Crystal; Space group; Case; measured; Method; Volume [Å³ per atom]
Ti6Sn2O; Fm-3m; -; -; SG4; 15.7
ScAlWO6; P-31c; -; -; vdW-DF3-opt1; 10.4
beryllium peroxide; Pa-3; -; -; AM05; 6.5
8H-ZnS; P63mc; at 6 GPa; ZnS (8-layer polytype, P63mc) at ambient pressure: volume 19.71 Å³/atom (diffraction); r2SCAN+D4; 18.1